DFT results

Task: estimate the r2SCAN result for Co<sub>2</sub>AlGe<sub>2</sub> (#164).
Answer: magnetization M 0.00 μB per atom

Q: What does r²SCAN+U, with Eu²⁺ and U = 5 eV give for CaEuH<sub>2</sub>Se (#156)?
A: The lowest-lying empty 4f level position calculated with r2SCAN + Hubbard U is 9.5 eV and the energy position of the topmost occupied 4f state from r²SCAN+U is -0.8 eV.

Task: estimate the r2SCAN result for Cs<sub>3</sub>(N<sub>3</sub>)Se (#113).
Answer: crystallographic density D<sub>x</sub> 3.58 g/cm3, decomposition energy (negative if stable) 27 meV per atom and E<sub>coh</sub> per atom 3.34 eV/atom

Q: What does HSE06 give for Ho<sub>2</sub>TeS<sub>2</sub> (#71) (remark: 4f levels left out)?
A: The calculated smallest direct band-gap energy E<sub>g</sub>,dir is 2.86 eV.

Q: What does r2SCAN give for Mg<sub>3</sub>Ru<sub>5</sub>PdSn<sub>3</sub> (#44)?
A: The crystallographic density D<sub>x</sub> is 9.21 g/cm3, the decomposition energy (negative if stable) is 8 meV per atom, the E<sub>coh</sub> per atom is 4.45 eV/atom and the density of states at the Fermi level is 0.58 per eV per atom.

Task: estimate the HSE06 result for Pb<sub>2</sub>(SeO<sub>4</sub>)F<sub>2</sub> (#15).
Answer: calculated smallest direct band-gap energy E<sub>g</sub>,dir 4.87 eV

Task: estimate the HSE06 result for AgCoCl<sub>3</sub> (#167).
Answer: calculated smallest direct band-gap energy E<sub>g</sub>,dir 3.81 eV

Q: What does HSE06 give for InSb?
A: The calculated smallest direct band-gap energy E<sub>g</sub>,dir is 0.37 eV.
In experiments on it, the band gap is 0.17 eV (ZnS type, 298 K).

Task: estimate the r2SCAN result for Co<sub>8</sub>Al (#148).
Answer: crystallographic density D<sub>x</sub> 8.21 g/cm3, decomposition energy (negative if stable) 26 meV per atom, E<sub>coh</sub> per atom 4.69 eV/atom and density of states at the Fermi level 0.81 per eV per atom

Task: estimate the r2SCAN result for AgBe2(BO3)F2 (R32).
Answer: V/N 10.0 Å^3/atom

Q: What does r2SCAN give for La<sub>5</sub>PtSi<sub>4</sub> (#63)?
A: The maximum local magnetic moment is 0.16 Bohr magnetons, the μ_0M_s is 0.02 T and the absolute spin polarisation at the Fermi level is 6 %.

Q: What does r²SCANh give for AlSbTe (#46)?
A: The magnetization M is 0.00 μB per atom.

Q: What does PBEsol give for CuMnGa<sub>4</sub>S<sub>8</sub> (#1)?
A: The magnetization M is 0.29 μB per atom.

Task: estimate the DFT (HSE06) result for La2Mn2O3S2 (I4/mmm) (start: HSE06).
Answer: bandgap of the HSE06 calculation used as input to G0W0 2.68 eV

Task: estimate the r²SCAN+D4 result for AsCl<sub>6</sub> (#166).
Answer: calculated VBM–CBM gap 1.54 eV

Q: What does r²SCAN+rVV10 give for Cs<sub>2</sub>NaRhI<sub>6</sub> (#225)?
A: The V/N is 38.7 Å^3/atom.

Task: estimate the r2SCAN result for K2Mn4SnTe3 (Amm2).
Answer: formation energy per atom -0.61 eV/atom

Task: estimate the r²SCAN+U result for Mn2F5 (Cmmm) (remark: the magnetic order is undecided).
Answer: magnetization M 0.00 μB per atom

Q: What does r2SCAN give for KGaF4 (Cmc21)?
A: The crystallographic density D<sub>x</sub> is 3.57 g/cm3, the decomposition energy (negative if stable) is 32 meV per atom and the E<sub>coh</sub> per atom is 4.20 eV/atom.

Q: What does r2SCAN give for BaLaCo2O6 (P42/mmc)?
A: The formation energy per atom is -2.24 eV/atom.

Q: What does r2SCAN give for Pd4HgZn2Sn (P4/mmm)?
A: The bulk modulus B is 142 GPa.

Q: What does PBE give for Mo2SiS (Imm2) (no spin)?
A: The formation energy per atom is -0.33 eV/atom.

Task: estimate the r2SCAN result for Li3Mn2As2 (P4mm).
Answer: maximum local magnetic moment 3.70 Bohr magnetons, μ_0M_s 0.00 T, absolute spin polarisation at the Fermi level 0.0 % and FM stabilisation energy against the most favourable competing order -187 meV per magnetic atom

Task: estimate the r²SCAN+rVV10 result for RbCo<sub>2</sub>GeO<sub>6</sub> (#149) (remark: the magnetic order is undecided).
Answer: maximum local magnetic moment 0.88 Bohr magnetons, μ_0M_s 0.00 T and FM stabilisation energy against the most favourable competing order 0.0 meV per magnetic atom

Q: What does r2SCAN give for Ti<sub>4</sub>CoBi<sub>2</sub> (#140)?
A: The formation energy per atom is -0.33 eV/atom.

Task: estimate the r²SCAN+rVV10 result for K<sub>2</sub>TcF<sub>6</sub> (#164).
Answer: V/N 14.3 Å^3/atom
Experiment gives it a volume of 14.91 Å³/atom (213 K, diffraction).

Q: What does r²SCAN+U give for CsBa<sub>2</sub>Cr<sub>2</sub>F<sub>11</sub> (#139)?
A: The maximum local magnetic moment is 2.39 Bohr magnetons, the μ_0M_s is 0.00 T and the FM stabilisation energy against the most favourable competing order is -10 meV per magnetic atom.

Q: What does r2SCAN give for Cr<sub>3</sub>Ni<sub>3</sub>SiP<sub>2</sub> (#189)?
A: The bulk modulus B is 148 GPa.

Q: What does r2SCAN give for Rb<sub>7</sub>V<sub>2</sub>F<sub>11</sub> (#139)?
A: The formation energy per atom is -2.98 eV/atom.

Q: What does HSE06 give for Rb<sub>3</sub>Nb(O<sub>2</sub>)<sub>4</sub> (#121)?
A: The calculated VBM–CBM gap is 4.65 eV.

Q: What does r2SCAN give for Li<sub>2</sub>Au<sub>2</sub>Si (#43)?
A: The magnetization M is 0.00 μB per atom.

Q: What does HSEsol give for BaAl<sub>2</sub>Se<sub>4</sub> (#125)?
A: The calculated smallest direct band-gap energy E<sub>g</sub>,dir is 4.02 eV, the crystallographic density D<sub>x</sub> is 4.30 g/cm3 and the decomposition energy (negative if stable) is -65 meV per atom.
In the lab, BaAl2Se4 (P4/nnc) shows a density of 4.18 g/cm³ (directly measured density).